Simulation summary

Within HSEsol, a 2D sheet of S2 Sn1 (untwisted bilayer, S over a subsurface S site of the other layer) is found to have a theoretical E_gap of 2.3 eV.
Within DFT (PBE), Au1 Pd1 Sn8 in C222 is found to have a theoretical E_gap of 0.0 eV.
Sc2TaVAl2As2 in Pm (1 + 1 superlattice) was studied in DFT (PBE), where its theoretical E_gap equals 0.0 eV.
As2 Ga3 In1 Sb2 in Pm was studied in r2SCAN meta-GGA (remark: doubtful: so small a gap may close between the k-points), where its theoretical E_gap equals 0.0 eV.
Within r²SCAN+rVV10, a 2D sheet of O3 P1 V1 (untwisted bilayer, O over a subsurface O site of the other layer) (remark: doubtful: the cells may be in different spin or electronic states, so their differences needn't come from the stated change) is found to have a theoretical E_gap of 1.2 eV.
Within B3LYP, In2GaAlAs4 in Pm is found to have a theoretical E_gap of 0.9 eV.
Within PBE+D3(BJ), a 2D sheet of Bi2 S1 Se2 (bilayer, parallel stacking, Se over Se) is found to have a theoretical E_gap of 0.7 eV.
Within PBE0@PBE, GaAlN2 in I-42d is found to have a theoretical E_gap of 4.6 eV.
Within WC, a sheet of WTe2 (two layers, turned 180°, Te over a hollow) is found to have a theoretical E_gap of 1.1 eV.
Al1 Ga1 In2 N4 in Pm (1:1 superlattice) was studied in PW91, where its theoretical E_gap equals 1.0 eV.
Within PBEsol0, YInAlN3 in P3m1 is found to have a theoretical E_gap of 3.4 eV.
Mo1 Se4 W1 in P-6m2 was studied in PBE+D3(BJ), where its theoretical E_gap equals 0.8 eV. Experiment gives Mo0.5W0.5Se2 (monolayer, P63/mmc) an optical gap of 1.65 eV (monolayer, 12 K, photoluminescence).
C2 Fe1 Mn1 O6 in R-3 (1:1 superlattice) was studied in WC (remark: not the ground state), where its theoretical E_gap equals 0.0 eV.
Within DFT (PBEsol), Ba1 O6 Sr1 Ti2 in P4/mmm (1:1 superlattice) is found to have a theoretical E_gap of 1.8 eV. Experimentally, Ba0.5Sr0.5TiO3 (alloy, Pm-3m) has an optical gap of 3.2 eV (film, spin-coated at 8000 rpm on Si(100), annealed 850 C, reflectance Tauc plot).
A 2D sheet of S1 Se1 Sn1 (bilayer, 0° twist, S atop Se) was studied in HSE03, where its theoretical E_gap equals 1.1 eV.
Within revPBE+D3(BJ), α-ThSi2-type SrSi2 is found to have a theoretical E_gap of 0.0 eV. In the lab, SrSi2 (P4132) shows a band gap of 0.04 eV (infrared optical conductivity).
Within HSE06@PBE, S1 Se5 Zn6 in Cm is found to have a theoretical E_gap of 2.4 eV.
chalcopyrite-type ZnSnSb2 was studied in PBE+D3, where its theoretical E_gap equals 0.0 eV. When it is measured, the band gap is 0.4 eV (chalcopyrite).
Ge1 La1 Pt2 Si1 in P4/nmm was studied in DFT-LDA, where its theoretical E_gap equals 0.0 eV.
Within HSE06 hybrid DFT, chalcopyrite AgAlSe2 in I-42d is found to have a theoretical E_gap of 2.3 eV. In the lab, AgAlSe2 (I-42d) shows a band gap of 2.55 eV.
Ir4Pd3Au3 in Pmmn (2 + 2 superlattice) was studied in DFT (PBEsol), where its theoretical E_gap equals 0.0 eV.
A 2D sheet of S2 Zr1 (180°-twisted bilayer, S-on-Zr stacking) was studied in DFT-LDA, where its theoretical E_gap equals 0.9 eV.
A 2D sheet of Bi1 Sb1 Sn1 Te4 was studied in rev-vdW-DF2, where its theoretical E_gap equals 0.7 eV.
Within DFT (PBE), cubic SrTiO3 in Pm-3m is found to have a theoretical E_gap of 1.9 eV. Experiment gives it a band gap of 3.25 eV (cubic perovskite).
Nb1 W1 in P4/nmm (2:2 superlattice) was studied in DFT (PBE), where its theoretical E_gap equals 0.0 eV.
Within BLYP+D3(BJ), a sheet of In2SeS is found to have a theoretical E_gap of 1.6 eV.
Within DFT (PBEsol), CuPt-ordered Ga2PAs in R3m is found to have a theoretical E_gap of 1.0 eV. Experiment gives Ga2PAs (alloy, F-43m) a band gap of 2.0 eV (300 K).
Li2 Nb1 O7 Sr1 Ta1 in I4mm (1:1 superlattice) was studied in DFT (PBE), where its theoretical E_gap equals 1.7 eV.
Cd1 Mg1 Te4 Zn2 in P3m1 (1:1 superlattice) was studied in DFT (PBEsol), where its theoretical E_gap equals 0.9 eV.
Ga2 In2 S1 Se3 in P3m1 was studied in HSE06@PBE, where its theoretical E_gap equals 1.1 eV.
Ge1 O4 Si1 in F-43m (1:1 superlattice) was studied in PBEsol+D3(BJ), where its theoretical E_gap equals 4.6 eV.
Ge1 O4 Sn1 in Cmmm (1:1 superlattice) was studied in HSE06 hybrid DFT, where its theoretical E_gap equals 2.9 eV.